monoclinic GeSnO4 (P2_1/c, no. 14) was studied in rigid-ion Morse (force field), where its volume equals 11 Å³ per atom.
Within LDA, Nb2W2Mo (I4/mmm) (+1.5% biaxial strain in the (001) plane) is found to have a volume of 16 Å³ per atom.
rhombohedral gallium aluminum oxide (GaAl3O6) (R3, no. 146) was studied in GGA-PBEsol, where its volume equals 9 Å³ per atom.
Within PET-MAD-S 1.6 (machine-learned potential), CsRbBiTlCl6 (F-43m) is found to have a volume of 37 Å³ per atom.
Within PBE+D3(BJ), ZrPtS2Se2 (C2/m) (+1% biaxial strain in the (100) plane) is found to have a volume of 21 Å³ per atom.
trigonal W2SSeTe2 (P3m1, no. 156) ((0001)-plane biaxial strain: +1.5%) was studied in LDA, where its volume equals 21 Å³ per atom.
orthorhombic disilicon dinitride oxide (Cmc2_1, no. 36) ((010)-plane biaxial strain: -3%) was studied in r²SCAN, where its volume equals 11 Å³ per atom. In experiments on unstrained Si2N2O (Cmc21), the volume is 11.82 Å³/atom (diffraction).
ZrTiGe2 (Pmmn) was studied in GGA-PBE, where its volume equals 18 Å³ per atom.
AuBiAsBr (R3m) was studied in PBE+D3(BJ), where its volume equals 27 Å³ per atom.
orthorhombic sodium zinc fluoride (Cmcm, no. 63) (at a pressure of 16 GPa) was studied in GGA-PBE, where its volume equals 10 Å³ per atom. As measured, NaZnF3 (Pnma) at ambient pressure has a volume of 11.72 Å³/atom (293 K, diffraction).
Within MACE-MPA-0 (machine-learned potential), rhombohedral cadmium zinc sulfide (Cd5ZnS6) (R3, no. 146) ((0001)-plane biaxial strain: -1%) is found to have a volume of 25 Å³ per atom.
orthorhombic iron(II) selenide (Cmme, no. 67) ((001)-plane biaxial strain: +1.5%) was studied in rev-vdW-DF2, where its volume equals 19 Å³ per atom. When unstrained FeSe (P4/nmm) is measured, the volume is 19.68 Å³/atom (293 K, diffraction).
cubic sodium hexafluorogallate (Fm-3m, no. 225) was studied in r²SCAN, where its volume equals 13 Å³ per atom.
rhombohedral lithium bifluoride (R-3m, no. 166) was studied in RPBE, where its volume equals 10 Å³ per atom.
Within GGA-PBEsol, cubic potassium fluoride (Fm-3m, no. 225) (+1% uniaxial strain parallel to [111]) is found to have a volume of 19 Å³ per atom. In experiments on unstrained KF (Fm-3m), the volume is 19.11 Å³/atom (diffraction).
Within PET-OMAD-S+D3(BJ) (machine-learned potential), cubic barium zirconium lead oxide (Ba2ZrPbO6) (Fm-3m, no. 225) (at a pressure of 5 GPa) is found to have a volume of 14 Å³ per atom.